Q: What does rVV10 give for V$_5$MnFe$_4$ (No. 123)?
A: The lowest optical phonon at the zone centre (negative if imaginary) is 73.82 cm⁻¹.

Task: estimate the HSE result for TiRh2Al5 (Cm) (+1.6% uniaxial strain along [001]).
Answer: theoretical band gap 0.00 eV

Task: estimate the HSE result for Pb$_7$SnS$_6$Se$_2$ (No. 12).
Answer: theoretical smallest direct gap 0.674 eV

Task: estimate the SevenNet-l3i5 (machine-learned potential) result for Mg$_6$SiGe$_3$ (No. 8).
Answer: formation energy -0.10 eV/atom

Q: What does HSE give for Si$_2$SO$_3$ (No. 9) (P1 order with 54% unlike pairs)?
A: The density is 2.327 g/cm³, the mean distance to the nearest neighbour is 1.692 Å, the lattice constant a is 9.168 Å, the lattice constant b is 5.403 Å, the lattice constant c is 8.625 Å and the β of the conventional cell is 114.5 °.

Task: estimate the GGA-PBEsol result for Fe5Pt3 (I-4m2) (at 6 GPa).
Answer: change in volume -2.959 %

Task: estimate the r2SCAN+D3(BJ) result for carbon dioxide (No. 60) (at 1.5 GPa) (remark: without LO-TO splitting).
Answer: highest zone-center phonon 2411 cm-1
Measurements on CO2 (alpha-CO2 (cubic), Pa-3) find a highest zone-centre phonon of 2344 cm⁻¹ (film, 65 K, infrared transmission spectroscopy).

Task: estimate the GGA-PBEsol result for CrNi$_5$ (No. 123).
Answer: volume 10.4 Å³/atom

Task: estimate the HSEsol result for MgHgSe2 (P1).
Answer: theoretical band gap 1.38 eV

Q: What does vdW-DF give for CaPAsO$_6$ (No. 149) (on the lattice of CaSbAsO6)?
A: The electron effective mass is 0.46 m_e.

Q: What does SevenNet-0 (machine-learned potential) give for CoNiAlSi$_2$ (No. 6)?
A: The bulk modulus is 136 GPa.

Task: estimate the LDA result for ZnNi$_3$S$_4$ (No. 215).
Answer: formation energy -0.37 eV/atom